BiSbSTe2 (R3m) by PBE+D3(BJ) => reciprocal of the direction-averaged inverse hole effective mass 0.167 m0, shear modulus (VRH average) 24.04 GPa, E_Hill 60.16 GPa, single-crystal elastic constant C11 81.17 GPa, single-crystal elastic constant C12 25.84 GPa
ordered In0.25Sc0.25Al0.5N (No. 166) by PET-OMat-S (machine-learned potential) => cell volume per atom 10.3 Å³ per atom
AgAu2Pt (No. 216) by RPBE => cell volume per atom 18.0 Å³ per atom
Ba2SrTi3O9 (P4/mmm) by r2SCAN => E_form -3.46 eV/atom
ordered GeS0.125Se0.5Te0.375 (No. 6), uniaxial strain ∥ [010]: +3% by rev-vdW-DF2 => calculated energy band gap 0.56 eV
Zr3Cl4F2, sheet, +1.5% uniaxial strain in its plane, at right angles to a shortest lattice vector, other dimensions held by PW91 => ionization energy 4.10 eV
TaMo5N6 (No. 12), uniaxial strain ∥ [010]: +2.4%, transverse dimensions constant by PBEsol => mean density of states in a window of roughly ±0.4 eV centred on E_F 0.445 states/eV per atom, E(ε) − E(0) 9.740 meV per atom, uniaxial stress (tension positive) 13.06 GPa
α-quartz SiO2, under biaxial strain of +1% in the (0001) plane by HSE06 => calculated min. direct gap 7.753 eV; vs experimental value: unstrained SiO2 (P42/mnm): optical gap = 8.75 eV (single crystal, 290 K, optical absorption threshold)
TaNb2CN2 (P3m1) by MACE-MPA-0 (machine-learned potential) => cell volume per atom 11.2 Å³ per atom
alpha-cristobalite-like CO2 by PET-OMat-S+D3(BJ) (machine-learned potential) => bulk modulus B_0 131 GPa; vs experimental value: CO2 (I, Pa-3): bulk modulus = 6 GPa (high-pressure phase, zero-pressure value)
ordered ScIn0.5Ga0.5O3 (No. 187) by BLYP => reciprocal of the direction-averaged inverse hole effective mass 1.240 m0
Lu4IrAuAg2 (R-3m), -3.6% uniaxial strain along [0001] by revPBE => cell volume per atom 21.3 Å³ per atom
Pd2Si (No. 189), under biaxial strain of -2% in the (0001) plane by LDA => mean density of states in a window of roughly ±0.2 eV centred on E_F 0.213 states/eV per atom, E(ε) − E(0) 5.929 meV per atom, mean in-plane normal stress in the tension-positive convention -3.501 GPa
TiPbCSn (No. 156), at 1 GPa by PBEsol => magnetization M 0.16 μB/atom
Co4GeSn (P-6m2) by r2SCAN => calculated energy band gap 0.00 eV
MgZnSe2 (P3m1) by MACE-MPA-0+D3(BJ) (machine-learned potential) => minimum optical phonon frequency ω_min at the Γ point (imaginary modes negative) 47.39 cm-1